Simulation summary

[DFT-r2SCAN] cubic TiW3 (No. 225), interstitial Cu (Cu(i)) (remark: with the framework broken): binding energy Eb of one inserted Cu atom = -6.27 eV
[DFT-r2SCAN] triclinic Hf15AuC8N8(10-1) slab (No. 1): surface energy γ = 2.25 J/m^2
[DFT-r2SCAN] Ir3Cu (R-3m): heat of formation = 0.04 eV/atom
[DFT-PBEsol] ThRu2B2 (Fddd): shear modulus = 58 GPa, elastic modulus = 160 GPa
[DFT-r2SCAN] tetragonal HeW54 (No. 115), without spin polarization: density ρ = 19.07 g cm⁻³, cohesive energy per atom = 7.71 eV/atom, density of states at the Fermi energy = 0.421 per eV per atom
[DFT-r2SCAN] V2B (I4/m), no spin: heat of formation = -0.61 eV/atom
[DFT-r2SCAN] triclinic LuY17Ir6O36(210) slab (No. 1) (remark: may be polar): surface energy γ = 1.56 J/m^2
[r2SCAN+rVV10] orthorhombic Cs2Li2HfSe4 (No. 21), neutral vacant Se site (Vac(Se)): total magnetic moment change ΔM upon vacancy formation = 0.00 μ_B
[r2SCAN+rVV10] orthorhombic BiSb2Se4 (No. 63), neutral vacant Bi site (Vac(Bi)), Bi-rich limit: formation energy E_f = -0.72 eV
[DFT-r2SCAN] fergusonite GdTaO4 (No. 15) (remark: without LO-TO splitting): highest phonon wavenumber at q = 0 (without LO–TO splitting) = 814 cm⁻¹
[DFT-r2SCAN] GaAl7N8 (Cm), (023) surface: surface energy γ = 2.44 J/m^2
[G₀W₀@r2SCAN] triclinic Bi(N3)3 (No. 2): theoretical G0W0 band gap = 3.84 eV
[r2SCAN+rVV10] monoclinic La6Ir3Sn (No. 11): incompressibility = 61 GPa
[DFT-r2SCAN] orthorhombic ScIr5 (No. 65): volume per atom = 14.8 Å^3/atom
[r2SCAN+rVV10] cubic Sc3Zn3N (No. 227): heat of formation = -0.94 eV/atom
[an estimate of Ce³⁺'s light (PBEsol ΔSCF and a learned potential's force constants)] monoclinic Gd4O4(BO3)Cl (No. 14): Ce(III) luminescence Stokes shift (est.) = 0.20 eV, estimated bandwidth of each component of the Ce³⁺ emission doublet at 300 K = 190 meV